Calculated properties

1. SnSiC2 (P63mc), +1.5% uniaxial strain along [11-20]: SevenNet-l3i5 (machine-learned potential) mean atomic volume 13 A^3/atom
2. lead hafnate (R3m, no. 160): PET-OMat-S (machine-learned potential) mean atomic volume 15 A^3/atom [experimental value: PbHfO3 (Pbam): volume = 13.97 Å³/atom (diffraction)]
3. beta-germanium(IV) nitride (P6_3/m, no. 176), +3% [0001] uniaxial strain: SevenNet-l3i5+D3(BJ) (machine-learned potential) mean atomic volume 13 A^3/atom
4. ordered Sn1.5Ge0.5SiN4 (Pm, no. 6), +1% (001) biaxial strain: PBEsol mean atomic volume 14 A^3/atom
5. LaScO3 (P3m1): rSCAN mean atomic volume 14 A^3/atom [experimental value: LaScO3 (Pnma): volume = 13.31 Å³/atom (diffraction)]
6. In2PAs (F-43m): PBEsol mean atomic volume 27 A^3/atom
7. Co3NiGe2 (Pm, no. 6): PBEsol mean atomic volume 11 A^3/atom
8. CuSn3O4 (P4mm, no. 99), -1.6% (001) biaxial strain: r2SCAN+D3(BJ) mean atomic volume 16 A^3/atom